* Ba2Ca(BO3)2 (C2/m): r²SCAN high-frequency dielectric constant 3.22, ionic part of the relative permittivity 8.56, refraction index 1.79, n<sub>max</sub> − n<sub>min</sub> 0.108, sub-bandgap reflectance 0.081, electronic polarizability 15.5 Å³ per formula unit
* FeSO<sub>3</sub> (R-3): r²SCAN+U and HSE06 high-frequency dielectric constant 3.28, ionic part of the relative permittivity 5.20, refraction index 1.81, n<sub>max</sub> − n<sub>min</sub> 0.011, sub-bandgap reflectance 0.083, electronic polarizability 6.34 Å³ per formula unit
* Cs<sub>2</sub>KMnF<sub>6</sub> (I4/mmm): HSE06 high-frequency dielectric constant 2.25, refraction index 1.50, n<sub>max</sub> − n<sub>min</sub> 0.030, sub-bandgap reflectance 0.040, electronic polarizability 12.9 Å³ per formula unit
* SrMgNiH<sub>4</sub> (P2<sub>1</sub>3): HSE06 high-frequency dielectric constant 5.97, refraction index 2.44, n<sub>max</sub> − n<sub>min</sub> 0.000, sub-bandgap reflectance 0.176, electronic polarizability 12.1 Å³ per formula unit
* Sr<sub>2</sub>YWO<sub>6</sub> (C2/m): HSE06 high-frequency dielectric constant 4.24, refraction index 2.06, n<sub>max</sub> − n<sub>min</sub> 0.059, sub-bandgap reflectance 0.120, electronic polarizability 17.4 Å³ per formula unit
* CaSc<sub>2</sub>O<sub>4</sub> (Pnma): HSE06 high-frequency dielectric constant 3.89, refraction index 1.97, n<sub>max</sub> − n<sub>min</sub> 0.064, sub-bandgap reflectance 0.107, electronic polarizability 9.63 Å³ per formula unit
* YBiV2O8 (I-4m2): HSE06 high-frequency dielectric constant 4.41, refraction index 2.10, n<sub>max</sub> − n<sub>min</sub> 0.240, sub-bandgap reflectance 0.126, electronic polarizability 21.1 Å³ per formula unit
* Ba<sub>2</sub>Sr<sub>2</sub>BiSbO (I4mm): r²SCAN and r²SCAN+rVV10 high-frequency dielectric constant 8.04, ionic part of the relative permittivity 14.5, refraction index 2.84, n<sub>max</sub> − n<sub>min</sub> 0.221, sub-bandgap reflectance 0.229, electronic polarizability 38.9 Å³ per formula unit
* Ba3Cr2MoO9 (P63/mmc): r²SCAN+U and HSE06 high-frequency dielectric constant 5.26, ionic part of the relative permittivity 14.1, refraction index 2.29, n<sub>max</sub> − n<sub>min</sub> 0.073, sub-bandgap reflectance 0.154, electronic polarizability 27.6 Å³ per formula unit
* CaTi<sub>2</sub>WO<sub>8</sub> (C2/m): HSE06 high-frequency dielectric constant 4.96, refraction index 2.23, n<sub>max</sub> − n<sub>min</sub> 0.195, sub-bandgap reflectance 0.145, electronic polarizability 19.6 Å³ per formula unit
* Cs2RhOCl5 (Cmcm): HSE06 high-frequency dielectric constant 3.30, refraction index 1.82, n<sub>max</sub> − n<sub>min</sub> 0.064, sub-bandgap reflectance 0.084, electronic polarizability 25.4 Å³ per formula unit
* SrHgO<sub>2</sub> (R-3m): HSE06 high-frequency dielectric constant 3.34, refraction index 1.83, n<sub>max</sub> − n<sub>min</sub> 0.261, sub-bandgap reflectance 0.086, electronic polarizability 8.46 Å³ per formula unit
* K<sub>3</sub>O(NO<sub>2</sub>) (I4cm): HSE06 high-frequency dielectric constant 2.66, refraction index 1.63, n<sub>max</sub> − n<sub>min</sub> 0.032, sub-bandgap reflectance 0.058, electronic polarizability 11.3 Å³ per formula unit
* Mg<sub>2</sub>SnS<sub>4</sub> (Pnma): HSE06 high-frequency dielectric constant 4.98, refraction index 2.23, n<sub>max</sub> − n<sub>min</sub> 0.181, sub-bandgap reflectance 0.145, electronic polarizability 20.8 Å³ per formula unit
* kukharenkoite Ba<sub>2</sub>Ce(CO<sub>3</sub>)<sub>3</sub>F: HSE06 high-frequency dielectric constant 2.86, refraction index 1.69, n<sub>max</sub> − n<sub>min</sub> 0.146, sub-bandgap reflectance 0.066, electronic polarizability 19.7 Å³ per formula unit [observed: Ba2Ce(CO3)3F (zhonghuacerite): refractive index = 1.565 (at 589 nm, along c)]
* CsLi<sub>2</sub>(NH<sub>2</sub>)<sub>3</sub> (Cmcm): HSE06 high-frequency dielectric constant 2.69, refraction index 1.64, n<sub>max</sub> − n<sub>min</sub> 0.100, sub-bandgap reflectance 0.059, electronic polarizability 10.9 Å³ per formula unit
* MgPt3O6 (Cmmm): r²SCAN high-frequency dielectric constant 10.3, ionic part of the relative permittivity 4.03, refraction index 3.21, n<sub>max</sub> − n<sub>min</sub> 0.781, sub-bandgap reflectance 0.276, electronic polarizability 20.2 Å³ per formula unit
* CuBe2GaSe4 (I-42m): r²SCAN high-frequency dielectric constant 6.97, ionic part of the relative permittivity 2.25, refraction index 2.64, n<sub>max</sub> − n<sub>min</sub> 0.015, sub-bandgap reflectance 0.203, electronic polarizability 24.7 Å³ per formula unit
* α-LiNH2 (I-4): r²SCAN high-frequency dielectric constant 2.60, ionic part of the relative permittivity 3.65, refraction index 1.61, n<sub>max</sub> − n<sub>min</sub> 0.012, sub-bandgap reflectance 0.055, electronic polarizability 2.60 Å³ per formula unit
* Sr<sub>3</sub>Al<sub>2</sub>N<sub>4</sub> (C2/c): r²SCAN high-frequency dielectric constant 5.19, ionic part of the relative permittivity 12.1, refraction index 2.28, n<sub>max</sub> − n<sub>min</sub> 0.054, sub-bandgap reflectance 0.152, electronic polarizability 19.1 Å³ per formula unit
* SrB2C2 (I4/mcm): HSE06 high-frequency dielectric constant 10.2, refraction index 3.20, n<sub>max</sub> − n<sub>min</sub> 0.983, sub-bandgap reflectance 0.274, electronic polarizability 10.7 Å³ per formula unit
* ScRhF<sub>6</sub> (R-3): HSE06 high-frequency dielectric constant 2.58, refraction index 1.61, n<sub>max</sub> − n<sub>min</sub> 0.033, sub-bandgap reflectance 0.054, electronic polarizability 8.71 Å³ per formula unit
* BaAl(BO<sub>3</sub>)F<sub>2</sub> (P-62c): r²SCAN high-frequency dielectric constant 2.67, ionic part of the relative permittivity 6.24, refraction index 1.63, n<sub>max</sub> − n<sub>min</sub> 0.038, sub-bandgap reflectance 0.058, electronic polarizability 8.27 Å³ per formula unit
* KZn4Sb3O12 (R3): HSE06 high-frequency dielectric constant 3.50, refraction index 1.87, n<sub>max</sub> − n<sub>min</sub> 0.019, sub-bandgap reflectance 0.092, electronic polarizability 27.2 Å³ per formula unit
* CuMn<sub>2</sub>(PO<sub>4</sub>)<sub>3</sub> (P-1): r²SCAN+U and PBEsol+U high-frequency dielectric constant 5.13, ionic part of the relative permittivity 5.57, refraction index 2.27, n<sub>max</sub> − n<sub>min</sub> 0.161, sub-bandgap reflectance 0.150, electronic polarizability 28.8 Å³ per formula unit
* BaZnBe<sub>2</sub>(BO<sub>3</sub>)<sub>2</sub>F<sub>2</sub> (P-3): r²SCAN high-frequency dielectric constant 2.89, ionic part of the relative permittivity 6.06, refraction index 1.70, n<sub>max</sub> − n<sub>min</sub> 0.058, sub-bandgap reflectance 0.067, electronic polarizability 13.0 Å³ per formula unit
* InSbS3 (C2/m): r²SCAN and r²SCAN+rVV10 (remark: has imaginary modes) high-frequency dielectric constant 8.26, refraction index 2.87, n<sub>max</sub> − n<sub>min</sub> 0.599, sub-bandgap reflectance 0.234, electronic polarizability 20.6 Å³ per formula unit, maximum polar-mode LO frequency ω<sub>LO</sub> 324 cm^-1
* Sr<sub>2</sub>TiO<sub>4</sub> (P2<sub>1</sub>/c): r²SCAN high-frequency dielectric constant 3.46, ionic part of the relative permittivity 8.59, refraction index 1.86, n<sub>max</sub> − n<sub>min</sub> 0.052, sub-bandgap reflectance 0.090, electronic polarizability 11.7 Å³ per formula unit [observed: Sr2TiO4 (I4/mmm): electronic permittivity = 4.5 (powder, infrared reflectivity fit)]
* ZrS<sub>3</sub> (Cmcm): r²SCAN and r²SCAN+rVV10 high-frequency dielectric constant 6.78, ionic part of the relative permittivity 3.10, refraction index 2.60, n<sub>max</sub> − n<sub>min</sub> 0.587, sub-bandgap reflectance 0.198, electronic polarizability 13.4 Å³ per formula unit
* NaCaBe2(BO3)2F (Cc): r²SCAN high-frequency dielectric constant 2.55, ionic part of the relative permittivity 5.06, refraction index 1.60, n<sub>max</sub> − n<sub>min</sub> 0.078, sub-bandgap reflectance 0.053, electronic polarizability 10.7 Å³ per formula unit
* Mg<sub>3</sub>MnO<sub>4</sub> (I4/mmm): r²SCAN+U and HSE06 high-frequency dielectric constant 3.40, ionic part of the relative permittivity 9.02, refraction index 1.84, n<sub>max</sub> − n<sub>min</sub> 0.027, sub-bandgap reflectance 0.088, electronic polarizability 8.32 Å³ per formula unit
* Sr<sub>2</sub>PtSnO<sub>6</sub> (P2<sub>1</sub>/c): r²SCAN high-frequency dielectric constant 5.82, ionic part of the relative permittivity 8.59, refraction index 2.41, n<sub>max</sub> − n<sub>min</sub> 0.015, sub-bandgap reflectance 0.171, electronic polarizability 18.9 Å³ per formula unit